compound	space group	system	method	remark	result	experiment
Sr2CdGaBi4	I-4m2, no. 119	-	PBE	-	density 7.930 g/cm3; average nearest-neighbor distance ⟨dNN⟩ 3.271 Å; unit cell dimension a 4.837 Å; Ga-site bond length averaged over the 12 nearest neighbours 3.392 Å	-
alpha-Si3N4	P31c	-1% biaxial strain in the (11-20) plane	HSE06+D4	-	calculated E_gap 5.99 eV	unstrained Si3N4 (P31c): optical gap = 5.6 eV (powder, diffuse reflectance edge)
Ge (germanium)	Fm-3m, no. 225	-	PBE+rVV10L	-	DOS(EF) 0.471 states/eV per atom; mean Fermi speed 15.52 10⁵ m/s; stiffness matrix element C11 61.77 GPa; stiffness matrix element C12 66.55 GPa; stiffness matrix element C44 17.25 GPa	-
CuNiCrF6	P321, no. 150	-	PBE+U	-	unit cell dimension a 8.982 Å; unit-cell parameter c 4.597 Å	-
wurtzite magnesium selenide	P63mc, no. 186	(11-20) in-plane biaxial strain of +1.5%	PBEsol	-	unit cell dimension a 4.251 Å; unit-cell parameter c 6.883 Å; density 3.234 g/cm3; average nearest-neighbor distance ⟨dNN⟩ 2.577 Å; shortest Se–X distance (X in the first shell) 2.577 Å; d_max from Se to its first coordination shell 2.592 Å	unstrained MgSe (hexagonal, P63mc): a = 4.145, c = 6.723 Å; unstrained MgSe (rock salt, Fm-3m): density = 4.21 g/cm³
Ti6InAlC2	P4/mmm	-	PBEsol	-	unit cell dimension a 4.170 Å; unit-cell parameter c 8.332 Å; density 5.193 g/cm3; average nearest-neighbor distance ⟨dNN⟩ 2.250 Å; shortest C–X distance (X in the first shell) 2.076 Å; d_max from C to its first coordination shell 2.090 Å	-
Ba2In2O5	Ima2	-2.25% uniaxial strain along [100], other dimensions held	PBEsol	doubtful	hole eff. mass (directional harmonic avg.) 0.708 m0	-
Sb4Se3Te3	-	nanosheet, isotropic in-plane strain of -1.5%	PBEsol	-	VBM depth below vacuum 5.00 eV	-
HfTi7Si8	Pm, no. 6	+1% [010] uniaxial strain	RPBE	-	calculated E_gap 0.00 eV	-
V4Ni2O9F3	Amm2	-	r²SCAN	-	net magnetization 0.39 Bohr magnetons per atom	-
Co3Pd4Ni3	Cm	-	PBEsol	-	shortest Ni–X distance (X in the first shell) 2.385 Å; d_max from Ni to its first coordination shell 2.695 Å	-
AlGe2TaO6	P4/mmm, no. 123	at 20 gigapascals	PBEsol	-	ΔV/V -8.040 %	-
Cr3GaO	Pm-3m	-	vdW-DF-cx	-	DOS within ~0.2 eV of EF 0.934 states/eV per atom	-
Rb2SrPbBr6	P21/c, no. 14	-	SevenNet-0 (machine-learned potential)	-	volume per atom 40.0 A^3/atom	-
rutile GeO2	P42/mnm	+2.4% biaxial strain in the (001) plane	GW (G₀W₀@PBE)	-	calculated E_gap 2.86 eV	unstrained GeO2 (rutile, P42/mnm): band gap = 4.68 eV (10 K, optical absorption)
Na2KVF6	Fm-3m	-	PBE	-	net magnetization 0.20 Bohr magnetons per atom	-
half-Heusler YAuSn	-	-	PBEsol	-	density 9.194 g/cm3; average nearest-neighbor distance ⟨dNN⟩ 2.874 Å; unit cell dimension a 6.637 Å; Y-site bond length averaged over the 4 nearest neighbours 2.874 Å	-
CeCo2SnGe	I4mm, no. 107	-	PET-OMat-S (machine-learned potential)	-	stiffness matrix element C44 54.16 GPa	-
Mg3CuO4	Pm-3m, no. 221	-	PBEsol	-	volume per atom 9.3 A^3/atom	-
ZrTi3O8	P-4m2, no. 115	(110) in-plane biaxial strain of -3.6%	r²SCAN	-	unit cell dimension a 3.854 Å; unit-cell parameter c 9.537 Å; density 4.265 g/cm3; average nearest-neighbor distance ⟨dNN⟩ 1.951 Å; shortest Ti–X distance (X in the first shell) 1.935 Å; d_max from Ti to its first coordination shell 1.960 Å	-
Ga2Al3BN6	P3m1	-	PBEsol	-	calculated E_gap 2.80 eV	-
GeC (germanium carbide)	P3m1, no. 156	(0001) in-plane biaxial strain of -1.5%	PBEsol0	-	calculated smallest valence-to-conduction band gap at the same k-point 5.191 eV	-
Hf2ZrC3	P21/m	-	revTPSS	-	DOS within ~0.4 eV of EF 0.146 states/eV per atom	-
rock-salt zirconium nitride	Fm-3m, no. 225	(001) in-plane biaxial strain of +2.4%	PET-OMAD-S (machine-learned potential)	-	volume per atom 12.2 A^3/atom	unstrained ZrN (Fm-3m): volume = 11.99 Å³/atom (diffraction)
TaPt2Te6	C2/m, no. 12	-	r2SCAN+D3(BJ)	-	ΔEf -0.33 eV atom⁻¹	-
CoCl2	-	sheet, -0.75% uniaxial strain along a shortest lattice vector	HSE03	-	net magnetization 1.00 Bohr magnetons per atom	-
TiVO4	I-4m2, no. 119	-1.2% [001] uniaxial strain	PBE	-	volume per atom 11.3 A^3/atom	-
KLaHf2O6	Fm-3m, no. 225	fixed KLaTi2O6 cell	mBJ	doubtful	hole eff. mass (directional harmonic avg.) 1.465 m0	-
Sc2GaY3N6	Cm, no. 8	-	PET-MAD-S 1.6+D3(BJ) (machine-learned potential)	without LO-TO splitting	maximum zone-center phonon frequency (no LO-TO splitting) 695 1/cm	-
MgCd2ZnO4	P3m1, no. 156	-	SevenNet-l3i5 (machine-learned potential)	-	G_VRH 26.51 GPa; VRH Young's modulus 73.30 GPa; stiffness matrix element C11 134.7 GPa; stiffness matrix element C12 79.63 GPa; stiffness matrix element C13 84.98 GPa; stiffness matrix element C33 177.0 GPa	-
Mg2HfGeO6	R3, no. 146	fixed Mg2TiGeO6 cell	r2SCAN0	-	calculated smallest valence-to-conduction band gap at the same k-point 7.781 eV	-
PbHgSe2	R3m, no. 160	-	PBE+D3(BJ)	-	stiffness matrix element C13 14.79 GPa; stiffness matrix element C33 27.00 GPa; stiffness matrix element C44 1.89 GPa; Poisson's ratio (Voigt–Reuss–Hill average) 0.397	-